Simulation summary

Formula, Space group, System, Method, Remark, Result, experiment
MgZrCuZn, F-43m, -, DFT-HSE06, -, calculated band-gap energy 0.00 eV, -
ScTiZr6Cu4, I4mm, "+2.4% biaxial strain in the (001) plane, other dimensions held", DFT-r2SCAN, without LO-TO splitting, top zone-centre optical mode 230 cm⁻¹, -
tetragonal PbTiO₃, -, under uniaxial strain of -3.6% in the [100] direction, SevenNet-0 (machine-learned potential), -, volume per atom 14.3 A^3/atom, "unstrained PbTiO3 (P4mm): volume 12.67 Å³/atom (158 K, diffraction)"
YScCTe, P-6m2, -, HISS, -, C33 211.0 GPa; C44 73.75 GPa; Voigt-Reuss-Hill Poisson ratio ν_VRH 0.237; longitudinal acoustic velocity (polycrystalline average) 5.830 km s⁻¹; isotropic aggregate V_S 3.423 km s⁻¹; Debye temperature from elastic constants 415.2 K, -
MoTiSiGe₃, C2, ε_biax = -2.25% in the (010) plane, PET-MAD-S 1.6 (machine-learned potential), -, strain energy E_s 19.05 meV per atom; half-trace of the in-plane stress tensor (compression negative) -9.460 GPa, -
Hf₂Ti₃Mn, R-3m, -, DFT-r2SCAN, -, calculated band-gap energy 0.00 eV, -
TiMo₃, Fm-3m, -, PBEsol+SOC, -, volume per atom 15.2 A^3/atom, -
HfSi₅C₆, R3, ε_biax = -1.5% in the (0001) plane, DSH, -, calculated band-gap energy 2.40 eV, -
GeTe2, Fdd2, -, DFT-PBEsol, -, volume per atom 35.2 A^3/atom, -
Cd₂SeS, P3m1, (1+1) SL, DFT-r2SCAN, -, volume per atom 27.1 A^3/atom, -
Ga₅Al₃Sb₇As, Pm, -, DFT-r2SCAN, -, volume per atom 28.3 A^3/atom, -
BaMnCoP₂, I-4m2, -, DFT-PBEsol, -, ΔH_f -0.93 eV/atom, -